When CaV3O8 (calcium vanadium oxide) [P21/m, monoclinic] is calculated with r²SCAN+U, the cell volume per atom is 12 Å3/atom.
When orthorhombic LaO3Sc is calculated with HSE, the cell volume per atom is 13 Å3/atom. Experiment gives it a volume of 13.31 Å³/atom (diffraction).
We ran PBE0 on Mg3Nb2O8 (magnesium niobium oxide) [Cmce, orthorhombic] and found that its cell volume per atom is 12 Å3/atom.
We ran GGA-PBEsol on intermetallic ZrMo7 [P4/mmm, tetragonal] and found that its cell volume per atom is 16 Å3/atom.
We ran r²SCAN on Sc6SbS5 [C2/m] and found that its cell volume per atom is 19 Å3/atom.
When AsSY2 [R-3m, rhombohedral] is calculated with r²SCAN, the cell volume per atom is 23 Å3/atom.
We ran r²SCAN+rVV10 on NbS4Se2Ta2 [Cm, monoclinic] and found that its cell volume per atom is 21 Å3/atom.
When Rb4BaF5 (rubidium barium fluoride) [I4/m, tetragonal] is calculated with r²SCAN, the cell volume per atom is 32 Å3/atom.
We ran r²SCAN+D4 on Ge2Po [Cmcm, orthorhombic] and found that its cell volume per atom is 29 Å3/atom.
When Mn2GaGe (manganese gallium germanide) [P21, monoclinic] is calculated with r²SCAN, the cell volume per atom is 15 Å3/atom.
When LaScSi3 (lanthanum scandium silicide) [Cmcm, orthorhombic] is calculated with r²SCAN, the cell volume per atom is 20 Å3/atom.
When GeLi2Te4Zn [I-4, tetragonal] is calculated with HSE06+D3, the cell volume per atom is 28 Å3/atom.
When perovskite CeO3Sr is calculated with HSE, the cell volume per atom is 16 Å3/atom.
We ran r²SCAN on Cu2ZnSi (copper zinc silicide) [Fm-3m, cubic] and found that its cell volume per atom is 13 Å3/atom.
We ran r²SCAN+D4 on SbSi [C2/m, monoclinic] and found that its cell volume per atom is 28 Å3/atom.
When AgZn2AlTe4 (silver zinc aluminum telluride) [I-42m, tetragonal] is calculated with r²SCAN+rVV10, the cell volume per atom is 29 Å3/atom.
When AgPd2Se3 (silver palladium selenide) [P-3m1, trigonal] is calculated with r²SCAN, the cell volume per atom is 21 Å3/atom.
When Sb2Sc3Se [Immm, orthorhombic] is calculated with r²SCAN+rVV10, the cell volume per atom is 24 Å3/atom.
We ran r²SCAN on Sc2IrCd [P4/mmm] and found that its cell volume per atom is 19 Å3/atom.
We ran GGA-PBEsol on GeMoO4 [C2/m] and found that its cell volume per atom is 10 Å3/atom.
We ran r²SCAN on InO3Si [P-31m, trigonal] and found that its cell volume per atom is 14 Å3/atom.
We ran HSE on Sr4AsI5 [C2/m] and found that its cell volume per atom is 43 Å3/atom.
When Hf4NO [P21/c, monoclinic] is calculated with r²SCAN, the cell volume per atom is 15 Å3/atom.
When HgIn4P4S [R3m, rhombohedral] is calculated with HSE, the cell volume per atom is 26 Å3/atom.